Calculated properties

With DFT-r2SCAN, we obtain for ordered In0.5Ga0.5P0.25Sb0.75 (Cm, No. 8) (external pressure of 3 GPa) an a-axis lattice constant of 14.24 Å, a b lattice parameter of 4.298 Å, a lattice parameter c of 7.446 Å, a crystal density of 5.665 g/cm3, a mean nearest-neighbour (NN) spacing of 2.524 Å and a min. Ga–1NN distance of 2.338 Å.

With DFT-r2SCAN, we obtain for SrPdP (I4_1md, No. 109) an a-axis lattice constant of 4.248 Å, a lattice parameter c of 14.42 Å, a crystal density of 5.743 g/cm3, a mean nearest-neighbour (NN) spacing of 2.674 Å, a min. Sr–1NN distance of 3.196 Å and a longest center-to-vertex distance in the Sr coordination polyhedron of 3.241 Å.

Calculations on HfO2 (P42/nmc) with DFT-r2SCAN yield an a-axis lattice constant of 3.577 Å, a lattice parameter c of 5.202 Å, a crystal density of 10.50 g/cm3, a mean nearest-neighbour (NN) spacing of 2.059 Å, a min. Hf–1NN distance of 2.059 Å and a longest center-to-vertex distance in the Hf coordination polyhedron of 2.059 Å. Measurements on HfO2 (phase not stated) find a density of 10.2 g/cm³.

With DFT-r2SCAN, we obtain for Ti2Rh2Co3Ni (Fmmm, No. 69) (under uniaxial strain of +2.4% in the [001] direction) an a-axis lattice constant of 7.155 Å, a b lattice parameter of 7.271 Å, a lattice parameter c of 7.540 Å, a crystal density of 9.095 g/cm3, a mean nearest-neighbour (NN) spacing of 2.550 Å and a min. Co–1NN distance of 2.550 Å.

Calculations on YScAlN3 (P3m1, No. 156) with DFT-PBEsol yield an a-axis lattice constant of 3.180 Å, a lattice parameter c of 7.704 Å, a crystal density of 4.992 g/cm3, a mean nearest-neighbour (NN) spacing of 2.210 Å, a min. N–1NN distance of 2.142 Å and a longest center-to-vertex distance in the N coordination polyhedron of 2.341 Å.

Calculations on Sr2BN2Br (R-3m, No. 166) with DFT-r2SCAN yield an a-axis lattice constant of 4.126 Å, a lattice parameter c of 26.63 Å, a crystal density of 3.731 g/cm3 and a mean nearest-neighbour (NN) spacing of 2.060 Å. Measurements on Sr2BN2Br (R-3m) find a = 4.117 Å (powder X-ray diffraction). Measurements on Sr2BN2Br (trigonal) find a density of 3.77 g/cm³ (X-ray density).

With DFT-HSE06, we obtain for Ga2S3 (Cm, No. 8) an a-axis lattice constant of 16.27 Å, a b lattice parameter of 3.687 Å, a lattice parameter c of 9.041 Å, a crystal density of 3.176 g/cm3, a mean nearest-neighbour (NN) spacing of 2.241 Å and a cell angle beta (conventional cell) of 114.7 degrees. Measurements on Ga2S3 (Cc) find a density of 3.65 g/cm³ (298 K).

With DFT-r2SCAN, we obtain for half-Heusler TaIrGe an a-axis lattice constant of 5.987 Å, a crystal density of 13.79 g/cm3, a mean nearest-neighbour (NN) spacing of 2.593 Å, a min. Ta–1NN distance of 2.593 Å and a longest center-to-vertex distance in the Ta coordination polyhedron of 2.593 Å. As measured, it has a = 5.966 Å (cubic half-Heusler (LiAlSi-type), powder XRD).